Calculated properties

We ran rev-vdW-DF2 on MnPTe3 (#12) (ε_biax = -3% in the (001) plane) and found that its net spin moment is 0.00 μ_B/atom. When TiGeO4 (#65) (in the ZrGeO4 lattice) is calculated with DFT (LDA), the ⟨dNN⟩ is 1.973 angstrom and the ⟨dNN⟩ (Ti site, 6-fold coordination) is 2.006 angstrom. When Al4GaSb5 (#160) is calculated with DFT (LDA), the hole effective mass mh* harmonically averaged over directions is 0.144 m₀. We ran DFT (r2SCAN) on Al2BN3 (#156) and found that its lattice parameter a is 2.950 angstrom, its lattice parameter c is 14.29 angstrom, its crystallographic density Dx is 3.293 g/cm3 and its ⟨dNN⟩ is 1.719 angstrom. We ran DFT (PBE) on PtPd3Si4 (P4mm) and found that its volume per atom is 14.6 Å^3/atom. We ran DFT (LDA) on cubic antiperovskite Na3OI (ε_biax = +1.2% in the (001) plane) and found that its calculated energy gap is 2.19 eV. In the lab, CrO2 (P42/mnm) shows a formation enthalpy of -2.013 eV/atom (298 K). When fluorite-type CrO2 (Fm-3m) is calculated with DFT (PBEsol), the formation energy is -1.74 eV per atom. We ran DFT (r2SCAN) on Sn3SiGe4 (#215) and found that its volume per atom is 26.7 Å^3/atom. When ScAlN2 (Cm) is calculated with PW91, the hole effective mass mh* harmonically averaged over directions is 1.211 m₀. We ran DFT (r2SCAN) on Ti2ZrHf2N5 (#44) and found that its lattice parameter a is 3.138 angstrom, its b-axis length is 4.440 angstrom, its lattice parameter c is 15.68 angstrom, its crystallographic density Dx is 9.332 g/cm3, its ⟨dNN⟩ is 2.199 angstrom and its shortest center-to-vertex distance in the Ti coordination polyhedron is 2.184 angstrom. We ran DFT (r2SCAN) on NbTaN2 (#187) (+3% biaxial strain parallel to (0001), zero out-of-plane strain) and found that its N(E) within ~0.2 eV of EF is 0.191 states/eV per atom and its average electron speed at the Fermi level is 4.672 10⁵ m/s. We ran DFT (PBE) on SnReSe4 (P3m1) (remark: doubtful: it includes the strain energy of another functional's geometry) and found that its formation energy is -0.05 eV per atom. Measurements on Na3Sb (P63/mmc) find a volume of 29.48 Å³/atom (diffraction). When Na3As-type sodium antimonide is calculated with PET-OMat-S (machine-learned potential), the volume per atom is 29.9 Å^3/atom. We ran SevenNet-l3i5 (machine-learned potential) on BaSrInTaO6 (F-43m) and found that its incompressibility is 144 GPa. We ran DFT (PBE) on B2 MoW and found that its volume per atom is 16.0 Å^3/atom. When a freestanding sheet of GaTe (gallium telluride) (in-plane strain: +0.8%, biaxial) is calculated with PET-OMat-S+D3(BJ) (machine-learned potential), the E_strain is 1.063 meV atom⁻¹ and the average in-plane stress σ2D (+ tensile, − compressive) is 0.577 N/m. When SnCuO2 (#99) (+3% biaxial strain parallel to (001), zero out-of-plane strain) is calculated with rev-vdW-DF2, the ⟨dNN⟩ is 2.072 angstrom, the shortest center-to-vertex distance in the Cu coordination polyhedron is 2.003 angstrom and the maximum first-shell bond length around copper is 2.003 angstrom. When ZnF2 (P42/mnm) is measured, the volume is 11.56 Å³/atom (diffraction). When tetragonal zinc fluoride is calculated with DFT (PBE), the volume per atom is 12.2 Å^3/atom. We ran PBE+D3(BJ) on WMoS2Se2 (Cm) and found that its static dielectric constant κ is 13.4. When AlGaIn2P2As2 (#6) is calculated with DFT (PBE), the volume per atom is 24.9 Å^3/atom. We ran r2SCAN+rVV10 on GeSb2Te4 (GST124) (#166) (uniaxial [1-100] strain of -1%) (remark: doubtful) and found that its N(E) within ~0.2 eV of EF is 0.307 states/eV per atom. We ran DFT (PBEsol) on In2SiGeO7 (#8) and found that its minimum optical phonon frequency ω_min at the Γ point (imaginary modes negative) is 104.1 cm-1. We ran DFT (PBEsol) on In3ScY2N6 (#5) (uniaxial [001] strain of +0.8%) and found that its volume per atom is 13.0 Å^3/atom. When unstrained AlAs (sphalerite, F-43m) is measured, the electronic permittivity is 8.16 (extrapolated to high frequency). We ran DFT (PBEsol) on cubic aluminum arsenide (shear strain of +4.5% between the [110] and [001] directions) and found that its minimum optical phonon frequency ω_min at the Γ point (imaginary modes negative) is 348.1 cm-1 and its mean high-frequency relative permittivity is 9.631.